Computed values

orthorhombic IrCu₂Al₃(010) (Cmmm), 18.8 Å thick film / optB88-vdW / calculated band gap 0.0 eV
rhombohedral caesium oxide(11-20) (R-3m), 10.7 Å thick film / HSE06 / calculated band gap 1.4 eV [experiment: Cs2O (R-3m): band gap = 2.0 eV (n-type)]
trigonal silicon carbide(11-20) (P3m1), 4.6 Å thick film / optB88-vdW / calculated band gap 0.0 eV [experiment: bulk SiC (4H, P63mc): band gap = 3.2 eV (300 K)]
triclinic As₂Sb₂S₃Te₃ (P-1) / HSE06@PBE / calculated band gap 0.6 eV
tetragonal SnGeS₄ (I4₁/a), two-dimensional crystal, 1L nanosheet / HSE06@PBE / calculated band gap 2.4 eV
tetragonal GaAl₂P₃ (I-4m2) / HSE06 / calculated band gap 2.3 eV
scandium diboride, (11-20)-oriented film, around 11 angstroms thick, outermost scandium swapped out for hafnium / r²SCAN / calculated band gap 0.0 eV
hexagonal LaY(11-20) (P-6m2), 10.7 Å thick film / PBE / calculated band gap 0.0 eV [experiment: bulk LaY (phase not stated): band gap = 0 eV (a metal, no gap)]
tetradymite-type Sb₂SeTe₂, two-dimensional crystal, 1L nanosheet / HSE06+D3(BJ) / calculated band gap 1.0 eV [experiment: bulk Sb2SeTe2 (R-3m): band gap = 0.34 eV (296 K, optical transmission)]
Pb2TiSnO6 (P4mm) / PBEsol+U / calculated band gap 1.8 eV
orthorhombic RhCo₄(010) (Immm), 7.0 Å thick film / PBEsol / calculated band gap 0.0 eV
orthorhombic vanadium(III) oxide chloride (Pmmn), two-dimensional crystal, 1L nanosheet / rev-vdW-DF2 / calculated band gap 0.0 eV [experiment: bulk VOCl (Pmmn): band gap = 2.0 eV (bulk)]
orthorhombic TaNbO₅ (Pmc2₁) / PBE / calculated band gap 2.8 eV
monoclinic SnPtSe₄ (C2/m) / SCAN (remark: doubtful: the k-points may have missed a band edge, or a crossing of bands) / calculated band gap 0.2 eV
orthorhombic WMo₃Se₈ (Pmm2) / HSEsol / calculated band gap 1.3 eV
Sn2AsI (R-3m), (11-20) surface, 8.5 Å film / RPBE / calculated band gap 0.0 eV
ZnPt, (001)-oriented film, roughly 7 angstroms thick / PW91 / calculated band gap 0.0 eV
tetragonal zinc diiodide (P4₂/nmc), two-dimensional crystal, 2-layer stack / SCAN / calculated band gap 3.0 eV [experiment: bulk ZnI2 (I41/acd): band gap = 4.75 eV]
PtPdSi (I-4m2), (100) surface, 6.1 Å film / PW91 / calculated band gap 0.0 eV
marcasite-type OsP2 (Pnnm), (010) surface, 8.8 Å film / HSE06 / calculated band gap 0.7 eV [experiment: bulk OsP2 (Pnnm): optical gap = 1.2 eV (ceramic, 298 K, diffuse reflectance)]
monoclinic Sc₂TiSiO₇ (Cm) / HSE06 / calculated band gap 5.9 eV
orthorhombic MgCd₃O₄(010) (Amm2), 12.9 Å thick film / LDA / calculated band gap 0.6 eV
hexagonal gallium(II) sulfide (P6₃mc), two-dimensional crystal, 1L nanosheet / HSE06@PBE / calculated band gap 3.3 eV [experiment: GaS (hexagonal layered, P63/mmc): optical gap = 3.02 eV (few layers, film, 2 layers, UV-visible absorption spectroscopy)]
tetragonal In₂TeSe(110) (P4/mmm), 15.3 Å thick film / PW91 / calculated band gap 0.0 eV